{"compound": "Li₂TaNbO₆", "space_group": "R-3", "system": "-1.5% axial strain in the [11-20] direction", "method": "DFT-PBEsol", "V/N [Å3/atom]": 10.5}
{"compound": "L12 Pd₃Fe", "method": "LDA (VWN)", "theoretical bandgap [eV]": 0.00, "observed": "band gap 0 eV (a metal, no gap)"}
{"compound": "Ca₂SnTiO₆", "space_group": "Pmm2", "method": "DFT-PBE", "theoretical bandgap [eV]": 2.65}
{"compound": "HfZrN₂", "space_group": "P4/mmm", "system": "+1% biaxial strain parallel to (001)", "method": "SevenNet-l3i5 (machine-learned potential)", "lowest q = 0 optical phonon frequency ν_opt (minus sign if imaginary) [cm^-1]": 136.8}
{"compound": "tin difluoride", "space_group": "Fm-3m", "method": "DFT-PBEsol", "crystal density [g/cm^3]": 5.338, "average distance from each atom to its closest neighbor [angstrom]": 2.511, "unit-cell edge length a [angstrom]": 5.799, "shortest Sn–X distance (X any atom) [angstrom]": 2.511, "observed": "SnF2 (monoclinic, C2/c): density 4.87 g/cm³ (293 K)"}
{"compound": "GaAlAsSb", "space_group": "Pmm2", "method": "DFT-PBEsol", "ΔE_f [eV per atom]": -0.21}
{"compound": "Pb2HfTiO6", "space_group": "Amm2", "method": "DFT-PBE", "remark": "doubtful", "lattice constant c [angstrom]": 5.983, "mean bond length between the Hf site and its 6 nearest neighbours [angstrom]": 2.093}
{"compound": "HfPtSe4", "space_group": "C2/m", "system": "-2.4% biaxial strain in the (100) plane", "method": "r²SCAN+D3(BJ)", "maximum distance from Pt to its first-shell neighbors [angstrom]": 2.553, "out-of-plane strain normal to (100) [%]": 1.847}
{"compound": "MgCl2", "space_group": "Pnnm", "method": "DFT-PBEsol", "incompressibility [GPa]": 37}
{"compound": "3R-molybdenum(IV) selenide", "system": "-1% biaxial strain parallel to (0001)", "method": "GFN1-xTB (tight binding)", "remark": "doubtful: it relaxed to a cell whose proportions differ from the given one's by over 8%; without LO-TO splitting", "highest optical phonon frequency at Γ [cm^-1]": 293, "observed": "MoSe2 (2H, P63/mmc): highest zone-centre phonon 353 cm⁻¹ (few layers, film, 2 layers, 300 K, confocal Raman)"}
{"compound": "anti-CdI2-type disilver oxide", "method": "PET-MAD-S 1.6 (machine-learned potential)", "remark": "without LO-TO splitting", "highest optical phonon frequency at Γ [cm^-1]": 322, "observed": "Ag2O (Pn-3m): highest zone-centre phonon 540 cm⁻¹ (powder, 300 K, far-infrared absorption)"}
{"compound": "TaSnS₃Se", "system": "nanosheet", "method": "DFT-PBEsol", "electronic density of states near the Fermi level (within about 0.2 eV) [states/eV per atom]": 0.398}
{"compound": "wurtzite InN", "space_group": "P63mc", "system": "-3.6% biaxial strain in the (11-20) plane", "method": "DFT-PBEsol", "out-of-plane strain normal to (11-20) [%]": 3.707}
{"compound": "BaSrZr₂O₆", "space_group": "Amm2", "system": "+1.2% axial strain in the [001] direction", "method": "rigid-ion Morse (force field)", "remark": "doubtful", "total energy per atom referenced to zero strain [meV atom⁻¹]": 1.481, "tension-positive uniaxial stress [GPa]": 2.714}
{"compound": "SbTaAs₂Cl₂", "space_group": "P3m1", "system": "pressure: 8 GPa", "method": "DFT (r2SCAN)", "electronic density of states near the Fermi level (within about 0.2 eV) [states/eV per atom]": 0.468}
{"compound": "FeNiTi2O6", "space_group": "R3", "method": "DFT-PBE", "V/N [Å3/atom]": 10.4}